Computed values

We ran r2SCAN on hexagonal ordered YIn0.5Ga0.5S3 (P-6m2) (P = 4.5 GPa) and found that its cell length a is 4.157 Å, its c lattice constant is 15.06 Å, its mass density is 4.086 g/cm^3, its average nearest-neighbor distance ⟨dNN⟩ is 2.486 Å, its distance from sulfur to the closest atom in its first coordination shell is 2.350 Å and its maximum first-shell S–neighbour separation r_max is 2.740 Å.

When orthorhombic ordered Ga0.75Al0.25P0.75Sb0.25 (Pmm2) is calculated with PET-OMAD-S (machine-learned potential), the softest optical mode frequency at q = 0 (negative if unstable) is 59.75 1/cm.

When trigonal Ru6Ir (P-3m1) (+1.6% (10-10) biaxial strain) is calculated with SevenNet-0 (machine-learned potential), the cell volume per atom is 14.2 Å³ per atom.

When rock-salt RbBr (Fm-3m) (+3% biaxial strain in the (110) plane) is calculated with PBE, the electron effective mass m* is 0.39 mₑ.

We ran GLLB-SC on KYS2 (R-3m) and found that its calculated energy band gap is 4.57 eV. When KYS2 (R-3m) is measured, the band gap is 4.01 eV (doped, band edge in photoluminescence excitation).

We ran PBE on rhombohedral NaAlO2 (R3m) (P = 4.5 GPa) and found that its cell volume per atom is 10.3 Å³ per atom.

We ran SevenNet-0 (machine-learned potential) on trigonal GaBNP (P3m1) and found that its cell volume per atom is 12.4 Å³ per atom.

We ran GFN1-xTB (tight binding) on tetragonal ordered AlP0.75As0.25 (P-4m2) (+0.75% (001) biaxial strain) and found that its strain energy is 0.722 meV atom⁻¹ and its average in-plane normal stress (+ tensile, − compressive) is 0.715 GPa.

When collapsed tetragonal CaFe2As2 (-1.6% (110) biaxial strain) is calculated with PET-OMat-S (machine-learned potential), the softest optical mode frequency at q = 0 (negative if unstable) is 150.7 1/cm.

When matlockite-type SrFCl (P4/nmm) ((001) biaxial strain, ε∥ = +2.4%, ε⊥ = 0) is calculated with revPBE (remark: doubtful), the harmonic mean of the directional hole effective masses is 1.693 mₑ.

When orthorhombic Ag6SnSb (Pmm2) (+3% (001) biaxial strain) is calculated with PBEsol, the cell length a is 4.891 Å, the length of lattice vector b is 6.137 Å, the c lattice constant is 5.017 Å, the mass density is 9.789 g/cm^3, the average nearest-neighbor distance ⟨dNN⟩ is 2.898 Å and the distance from silver to the closest atom in its first coordination shell is 2.891 Å.

When orthorhombic TaRuCuCo (Pmmm) (P = 7.5 GPa) is calculated with PBE, the cell volume per atom is 13.0 Å³ per atom.

We ran PET-OMat-S (machine-learned potential) on hexagonal NbTi2C2Si (P-6m2) and found that its softest optical mode frequency at q = 0 (negative if unstable) is 82.71 1/cm.

We ran HSE06 on tetragonal ordered GeS0.25Se0.75 (P4/mmm) (remark: doubtful: the step to a band edge, which was taken from another method's bands, may not hold here) and found that its calculated energy band gap is 0.00 eV. Experimentally, GeS0.25Se0.75 (alloy, Pnma) has a band gap of 1.27 eV (nanostructure, diffuse reflectance).

We ran GFN1-xTB (tight binding) on orthorhombic AlB5N3P3 (Amm2) (P = 1.5 GPa) and found that its cell volume per atom is 12.3 Å³ per atom.

When hexagonal Cu2NbN2Br (P-6m2) is calculated with PBEsol, the E_form is -0.21 eV/atom.